First-principles data

TiO2(B), (001) slab, d_slab = 12.7 Å / HSE03 / calculated min. direct gap 4.070 eV [expt.: bulk TiO2 (anatase, I41/amd): smallest direct gap 3.5 eV]
phenacite-type Ge3N4, neutral N_i defect, 28-atom supercell / BLYP+D3 / net spin magnetic moment per cell 1 μ_B / maximum spin magnetic moment on a single atom 0.695 μ_B
Sb2SeTe2 [R3m], free-standing 2D crystal, thickness of 2 layers / PBE+D3 (remark: doubtful) / electron affinity χ 4.90 eV
ordered InTe0.25Se0.5S0.25 [P3m1], Br_Se defect (site 2 of 2), 1-in-8 replacement / PBE+D3(BJ) / substitutional energy 0.36 eV
CaB6 [Pm-3m] / PBE / V/N 10.2 Å³ per atom [expt.: volume 10.17 Å³/atom (diffraction)]
Lu2Si2O7 [C2/m] / PBEsol / bulk modulus 154 GPa
In2Te5 [I4/m] / PBEsol / mass per unit volume 6.199 g/cc / mean nearest-neighbour (NN) spacing 2.854 Å / lattice parameter along the a axis 7.985 Å / lattice constant c 7.291 Å / mean separation ⟨d⟩ between indium and its 4 closest neighbors 2.827 Å
ordered HfSn0.5Si0.5O4 [I-4m2], neutral Vac_Sn defect, 48-atom supercell, referenced to the pure elements / r2SCAN (remark: doubtful) / energy of formation 10.12 eV
ordered In0.8Ga0.2As [R3m] / PBEsol / elastic stiffness coefficient c44 24.24 GPa
ordered In0.5Ga0.5Te0.75Se0.25, free-standing 2D crystal / LDA (remark: doubtful) / electron affinity χ 4.08 eV
SrMgSeTe [R3m] / PBE / V/N 28.8 Å³ per atom
Ti3Sn (111) [Pm-3m], d_slab = 4.8 Å / revPBE / electron work function 3.75 eV
ordered SiAs0.5P0.5 [Cm], free-standing 2D crystal, layer count 1 / HSE06@PBE / calculated min. direct gap 2.469 eV
Ge2BiSbTe5 [Cm] / r2SCAN (remark: doubtful: it includes the strain energy of another functional's geometry) / enthalpy of formation -0.06 eV atom⁻¹
GeSi5 (010) [Imm2], 11.6 Å slab, dangling bonds saturated with H / PBE / electron affinity χ 3.48 eV
PdNiSi2 [P2_1/m], Au_Pd defect, 1-in-8 replacement / r2SCAN+rVV10+SOC / D(E) averaged from about 0.4 eV below to about 0.4 eV above E_F 0.321 states/eV per atom
W4S7Te [P3m1] / PBE+D3(BJ) / lattice parameter along the a axis 3.192 Å / lattice constant c 24.65 Å
ordered In0.5Ga0.5P (11-20) [P3m1], d_slab = 6.0 Å / MACE-MPA-0+D3(BJ) (machine-learned potential) / surface formation energy 0.75 J/m2
ordered Hg0.5Zn0.5Se0.5Te0.5 (11-20) [R3m], d_slab = 4.2 Å / PBE / electron affinity χ 3.02 eV
Cd2ZnSeTe2 (010) [Imm2], d_slab = 10.9 Å / PBEsol (remark: doubtful: it includes the strain energy of another functional's geometry) / surface formation energy 0.32 J/m2
CsK3Cl4 [R-3m] / PET-OMat-S (machine-learned potential) / bulk modulus 15 GPa
hexagonal TaSi2 (0001), d_slab = 10.9 Å / revPBE / D(E) averaged from about 0.2 eV below to about 0.2 eV above E_F 0.713 states/eV per atom
LiInSe2 [Pna21], (010) surface, 4.3 Å film / MACE-MPA-0+D3(BJ) (machine-learned potential) / surface formation energy 0.53 J/m2
ordered Rb0.5K0.5AlF4 [Cmmm], Si_Al defect, 1-in-4 replacement / PBE+D3 / calculated maximum bandgap in the neighbourhood of the Fermi energy 6.386 eV / calculated E_LUMO − E_HOMO 0.000 eV